Calculated properties

- monoclinic sodium strontium orthoborate (P2₁/c), magnesium atom occupying a sodium lattice site, 1 of 8 replaced: DFT-HSE06 theoretical largest energy gap near the Fermi level 5.156 eV, theoretical energy gap between occupied and unoccupied states 0.000 eV
- orthorhombic HfSe₅ (Cmcm), neutral hafnium vacancy, 36-site supercell: r²SCAN+D3(BJ) (remark: doubtful: the moment doesn't fit the electron count, so bands are partly filled on this k-mesh) theoretical largest energy gap near the Fermi level 0.349 eV, theoretical energy gap between occupied and unoccupied states 0.000 eV
- beta-CuCNS (P6₃mc), zinc atom occupying a carbon lattice site, 1 of 8 replaced: HISS (remark: doubtful) theoretical largest energy gap near the Fermi level 1.948 eV; vs experimental value: undoped CuCNS (P63mc): band gap 3.6 eV
- triclinic TiAgF₆ (P-1), neutral native silver interstitial, 32-site supercell: DFT-HSE06 theoretical largest energy gap near the Fermi level 2.654 eV, total spin moment per cell 3 Bohr magnetons, highest spin moment of any atom 0.677 Bohr magnetons
- ReTe2, neutral Te vacancy (site 1 of 4) in a sheet, 36-atom cell: DFT (LDA) theoretical largest energy gap near the Fermi level 0.337 eV, theoretical energy gap between occupied and unoccupied states 0.337 eV
- orthorhombic Mg₂NiO₄ (Imma), platinum atom occupying a nickel lattice site, 1 of 4 replaced: evGW0@r²SCAN theoretical largest energy gap near the Fermi level 2.425 eV, theoretical energy gap between occupied and unoccupied states 2.425 eV
- orthorhombic cadmium diphosphide (Pna2₁), cobalt atom occupying a phosphorus lattice site (site 2 of 2), 1 of 16 replaced: r²SCAN0 theoretical largest energy gap near the Fermi level 2.219 eV, theoretical energy gap between occupied and unoccupied states 2.219 eV; vs experimental value: undoped CdP2 (P43212): band gap 2.02 eV (single crystal, 293 K)
- orthorhombic Cu₂ZnGeS₂Se₂ (Fmm2), neutral interstitial argon, 40-site supercell: DFT-r2SCAN theoretical largest energy gap near the Fermi level 0.542 eV, theoretical energy gap between occupied and unoccupied states 0.542 eV; vs experimental value: Cu2ZnGeS2Se2 (alloy, I-4): band gap 1.69 eV (film, external quantum efficiency edge)
- tetragonal Ru₂Ge₃ (P-4c2), molybdenum atom occupying a germanium lattice site (5-fold site), 4.17% Mo-doped: DFT-HSE06 theoretical largest energy gap near the Fermi level 0.436 eV, theoretical energy gap between occupied and unoccupied states 0.436 eV, total spin moment per cell 2 Bohr magnetons, highest spin moment of any atom 1.244 Bohr magnetons; vs experimental value: undoped Ru2Ge3 (tetragonal (high-temperature), P-4c2): band gap 0.34 eV (high-temperature phase, from resistivity, resistivity vs temperature)
- Co2B2O5 (P-1), N substituting for O (site 5 of 5), 1 in 20: r²SCANh theoretical largest energy gap near the Fermi level 2.014 eV, theoretical energy gap between occupied and unoccupied states 2.014 eV, total spin moment per cell 25 Bohr magnetons, highest spin moment of any atom 2.803 Bohr magnetons
- WMoS2Se2 (Pmm2): GFN1-xTB (tight binding) (remark: doubtful: it relaxed to a cell whose proportions differ from the given one's by over 8%) theoretical largest energy gap near the Fermi level 0.893 eV, theoretical energy gap between occupied and unoccupied states 0.893 eV; vs experimental value: WMoS2Se2 (alloy, P63/mmc): optical gap 1.74 eV (nanostructure, UV-Vis absorbance)
- Sn4S4Se3Te (Cm), Ga substituting for Sn (site 3 of 3), 1 in 8: DFT-HSE06 theoretical largest energy gap near the Fermi level 0.329 eV, theoretical energy gap between occupied and unoccupied states 0.000 eV
- MgAg2GeS4 (Pmn21): TASK theoretical largest energy gap near the Fermi level 2.335 eV, theoretical energy gap between occupied and unoccupied states 2.335 eV
- monoclinic ordered Zr₀.₅Ti₀.₅S₂ (C2/m): DD-PBE0 theoretical largest energy gap near the Fermi level 0.797 eV, theoretical energy gap between occupied and unoccupied states 0.797 eV
- orthorhombic CaLu₂O₄ (Cmcm), silver atom occupying a calcium lattice site, 1 of 4 replaced: DFT-HSE06 theoretical largest energy gap near the Fermi level 3.031 eV, theoretical energy gap between occupied and unoccupied states 1.494 eV, total spin moment per cell 1 Bohr magnetons, highest spin moment of any atom 0.408 Bohr magnetons
- rhombohedral ScCuO₂, boron atom occupying a copper lattice site, 1 of 13 replaced: r²SCAN+D3(BJ)-ATM theoretical largest energy gap near the Fermi level 2.486 eV, theoretical energy gap between occupied and unoccupied states 0.000 eV; vs experimental value: undoped ScCuO2 (3-layer polytype, R-3m): optical gap 3.88 eV (powder, UV-vis absorption spectra)
- cubic copper(I) oxide (Pn-3m): mBEEF theoretical largest energy gap near the Fermi level 0.803 eV, theoretical energy gap between occupied and unoccupied states 0.803 eV; vs experimental value: band gap 2.2 eV (0 K)
- orthorhombic Mg₂OS (Pmmn), neutral native sulfur interstitial, 32-site supercell: DFT-HSE06 theoretical largest energy gap near the Fermi level 4.093 eV, theoretical energy gap between occupied and unoccupied states 4.093 eV
- trigonal RbInW₂O₈ (P-3m1): HSEsol theoretical largest energy gap near the Fermi level 6.421 eV, theoretical energy gap between occupied and unoccupied states 6.421 eV
- SrCO3 (Imm2): MS0 theoretical largest energy gap near the Fermi level 5.146 eV, theoretical energy gap between occupied and unoccupied states 5.146 eV
- monoclinic Mg₃Cd₃S₅Se (Pm), neutral cadmium-on-magnesium antisite defect (site 2 of 3), 24-site supercell: DFT-HSE06 theoretical largest energy gap near the Fermi level 2.455 eV, theoretical energy gap between occupied and unoccupied states 2.455 eV
- tetragonal Na₂MnSnSe₄ (P-4), neutral interstitial copper, 32-site supercell: rMS-RPBEl theoretical largest energy gap near the Fermi level 0.308 eV, theoretical energy gap between occupied and unoccupied states 0.000 eV
- triclinic InAl₃B₂As₆ (P1), gallium atom occupying a boron lattice site (site 1 of 2), 1 of 8 replaced: DFT-HSE06 theoretical largest energy gap near the Fermi level 0.682 eV, theoretical energy gap between occupied and unoccupied states 0.682 eV
- CsRbCd2Sb2 (P-3m1): GW (G0W0 from r²SCAN) theoretical largest energy gap near the Fermi level 0.702 eV, theoretical energy gap between occupied and unoccupied states 0.702 eV